Computed values

SevenNet-l3i5 (machine-learned potential) predicts that BaSrCuO3 (space group Imm2) (remark: without LO-TO splitting) has a top zone-centre optical mode of 481 cm⁻¹.

MACE-MPA-0 (machine-learned potential) predicts that HfZrTiS6 (space group P3m1) (remark: without LO-TO splitting) has a top zone-centre optical mode of 330 cm⁻¹.

DFT-LDA predicts that PtS2 (space group P-3m1) (remark: without LO-TO splitting) has a top zone-centre optical mode of 339 cm⁻¹. Experiment gives PtS2 (P-3m1) a highest zone-centre phonon of 343 cm⁻¹ (film, Raman).

MACE-MPA-0 (machine-learned potential) predicts that AgCoF6K2 (space group Fm-3m, cubic) (remark: without LO-TO splitting) has a top zone-centre optical mode of 389 cm⁻¹.

MACE-MPA-0 (machine-learned potential) predicts that CdMgO3Zn (space group P3m1, trigonal) (remark: without LO-TO splitting) has a top zone-centre optical mode of 568 cm⁻¹.

MACE-MPA-0+D3(BJ) (machine-learned potential) gives Ca3SiSe (space group Imma) (-3% biaxial strain in the (001) plane, other dimensions held) (remark: without LO-TO splitting) a top zone-centre optical mode of 281 cm⁻¹.

DFT-LDA gives K2Se (space group Fm-3m, cubic) (using the K2S cell parameters) (remark: without LO-TO splitting) a top zone-centre optical mode of 163 cm⁻¹.

PET-MAD-S 1.6 (machine-learned potential) gives AsIrS (space group Pmn21, orthorhombic) (remark: without LO-TO splitting) a top zone-centre optical mode of 362 cm⁻¹.